Simulation summary

- SnTiN2 (R-3m): SevenNet-l3i5 (machine-learned potential) lowest optical phonon at the zone centre (negative if imaginary) -228.8 cm⁻¹
- In4PAs2Sb (R3m), +2% biaxial strain in the (0001) plane: DFT-PBEsol strain normal to the (0001) plane -1.225 %
- GePbCSn (Pmm2): DFT-r2SCAN (remark: doubtful: it relaxed to a cell whose proportions differ from the given one's by over 8%) volume 23 Å³/atom
- 1T-HfS2 (P-3m1): r2SCAN+D3(BJ)-ATM (remark: without LO-TO splitting) highest zone-center phonon 334 cm-1 [lab value: highest zone-centre phonon 340.2 cm⁻¹ (1T, 300 K, Raman scattering)]
- CuO, sheet: DFT-HSE06 (remark: doubtful: this k-mesh is coarse for a metal) work function 4.9 eV
- B1 ZrN: DFT-PBE volume 12 Å³/atom [lab value: volume 11.99 Å³/atom (diffraction)]
- In3Al3AsSb5 (Pmm2): DFT-r2SCAN hole mass (harmonic mean over directions) 0.129 m_e
- SrGa2 (P6/mmm), -0.8% uniaxial strain along [1-100]: DFT-PBEsol volume 25 Å³/atom